Computed values

## In$_2$Ga$_5$P$_3$As$_4$ [#160]
PBEsol results
atomic volume: 23.1 Å³ per atom

## Cd6S3Se2Te [P31m]
r2SCAN results
CBM effective mass: 0.13 m_0

## Zr$_3$S$_3$Se$_2$Te [#156]
r2SCAN+D3(BJ) results
enthalpy of formation: -1.63 eV atom⁻¹

## Ti$_3$NbC$_2$N$_2$ [#99]
HISS results
calculated energy gap: 0.00 eV

## Ba$_2$PtO$_4$ [#65]
PBEsol results
calculated energy gap: 0.27 eV

## NaKSe [#166]
MACE-MPA-0 (machine-learned potential) results
atomic volume: 35.3 Å³ per atom
observed: NaKSe (Pnma): volume = 28.00 Å³/atom (diffraction)

## MnP-type NiGe, -1.5% strain applied along the [010] axis
r2SCAN results
unit cell dimension a: 5.331 Å
lattice constant b: 3.413 Å
unit-cell parameter c: 5.832 Å
density: 8.221 g/cm3
average nearest-neighbor distance: 2.325 Å
minimum first-shell distance around Ni: 2.325 Å
observed: NiGe (Pnma): a = 5.381, b = 3.428, c = 5.811 Å (diffraction, on the paper's own axes)

## Zr$_2$WSi$_6$ [#21]
HSE06 results
lowest zone-centre optic mode frequency (negative when imaginary): 108.4 cm⁻¹

## LaIrGe [P-6m2]
PET-OMat-S (machine-learned potential) results
lowest zone-centre optic mode frequency (negative when imaginary): 36.58 cm⁻¹

## Ba$_2$CaNbO$_6$ [#12], -3% strain applied along the [100] axis
r2SCAN results
remark: without LO-TO splitting
highest phonon wavenumber at q = 0 (without LO–TO splitting): 760 cm⁻¹

## PdNiGe [#129], +0.5% strain applied along the [001] axis
r2SCAN results
(ρλ)_c: 31.45 10⁻¹⁶ Ω m²
elastic strain energy: 0.228 meV/atom
uniaxial stress (tension positive): 1.038 GPa

## VZn2Al [C2/m]
PBEsol+DMFT results
largest long-lived d-shell local moment in the paramagnetic state: 0.303 μB
largest instantaneous d-shell magnetic moment: 1.952 μB
mass enhancement m*/m: 1.349

## Zr$_2$SiGeO$_8$ [#82]
PBEsol results
density: 5.631 g/cm3
average nearest-neighbor distance: 1.790 Å
unit cell dimension a: 4.805 Å
unit-cell parameter c: 10.50 Å
average distance from Ge to its 4 nearest neighbors: 1.772 Å
average distance from Si to its 4 nearest neighbors: 1.668 Å

## LiHfIrPb [F-43m]
LDA results
atomic volume: 16.5 Å³ per atom

## Zr$_2$TeSe [#74]
HSE12 results
remark: doubtful: it includes the strain energy of another functional's geometry
alloy formation enthalpy from the P4/nmm parent compounds ZrTe and ZrSe: 20.15 meV/atom

## PdAl2 [Fm-3m], +6.75% shear strain between [110] and [001]
PBEsol results
lowest zone-centre optic mode frequency (negative when imaginary): 230.8 cm⁻¹

## GeSiC$_2$ [#187], pressure: 4.5 GPa
PET-OMAD-S+D3(BJ) (machine-learned potential) results
atomic volume: 12.6 Å³ per atom

## Be$_4$ZrTi [#71], biaxial ε$_∥$ = -0.5%, (001) plane
SOGGA results
atomic volume: 12.1 Å³ per atom

## TiVS$_2$Te$_2$ [#187], in the TiMoS$_2$Te$_2$ lattice
SCAN results
magnetic moment per atom: 0.22 μB/atom

## CaPd2SiAs [I4mm]
PBEsol results
density of electronic states g(E) within roughly 0.2 eV on either side of the Fermi level: 0.486 states/eV per atom
G$_H$: 37.41 GPa
Hill-averaged Young's modulus: 100.9 GPa
C$_{11}$: 167.6 GPa
C$_{12}$: 54.25 GPa
C$_{13}$: 97.87 GPa

## Rh$_2$PdSi$_2$ [#127]
PBEsol results
atomic volume: 13.2 Å³ per atom

## Ti$_6$InSn [#187]
PBEsol results
density of electronic states g(E) within roughly 0.2 eV on either side of the Fermi level: 0.922 states/eV per atom
G$_H$: 32.90 GPa
Hill-averaged Young's modulus: 90.56 GPa
C$_{11}$: 164.5 GPa
C$_{12}$: 121.0 GPa
C$_{13}$: 74.25 GPa

## GaAl$_4$N$_5$ [#71]
PBEsol results
calculated direct band gap: 3.339 eV

## HfTiN$_2$O [#107]
MACE-MPA-0 (machine-learned potential) results
atomic volume: 15.9 Å³ per atom

## Ni$_2$Pt [#164]
PBEsol results
calculated energy gap: 0.00 eV

## monoclinic ZrO$_2$
HSE06 results
calculated energy gap: 5.21 eV
observed: band gap = 5.5 eV

## Ga$_5$P$_2$As$_2$Sb [#119]
GFN1-xTB (tight binding) results
lowest zone-centre optic mode frequency (negative when imaginary): 30.70 cm⁻¹

## In$_2$PbGeI$_4$Br$_2$ [#8]
PBEsol results
CBM effective mass: 0.51 m_0

## gray Se, +2% strain applied along the [0001] axis
r2SCAN+D3(BJ) results
elastic strain energy: 2.076 meV/atom
uniaxial stress (tension positive): 1.245 GPa

## Sn$_3$Ge$_5$ [#38]
r2SCAN results
unit cell dimension a: 4.261 Å
lattice constant b: 8.492 Å
unit-cell parameter c: 12.10 Å
density: 5.455 g/cm3
average nearest-neighbor distance: 2.559 Å

## Hf$_3$SiC [#63]
HSE12s results
atomic volume: 16.5 Å³ per atom

## In$_6$NP$_4$As [#156]
GFN1-xTB (tight binding) results
G$_H$: 17.95 GPa
Hill-averaged Young's modulus: 49.15 GPa
C$_{11}$: 97.00 GPa
C$_{12}$: 47.89 GPa
C$_{13}$: 42.60 GPa
C$_{33}$: 104.5 GPa